With rigid-ion Morse (force field), we obtain for GeSi2O6 (C222, orthorhombic) (-1.6% [100] uniaxial strain) a cell volume per atom of 14.8 Å³ per atom.

Calculations on InSbSe2Te (R3m) with PBE+D3(BJ) yield a cell volume per atom of 27.4 Å³ per atom.

With DFT (PBEsol), we obtain for NbC (P63mc, hexagonal) a cell volume per atom of 12.4 Å³ per atom. Measurements on NbC (Fm-3m) find a volume of 11.16 Å³/atom (diffraction).

With MACE-MPA-0 (machine-learned potential), we obtain for SnSi5C6 (R3, rhombohedral) a cell volume per atom of 11.4 Å³ per atom.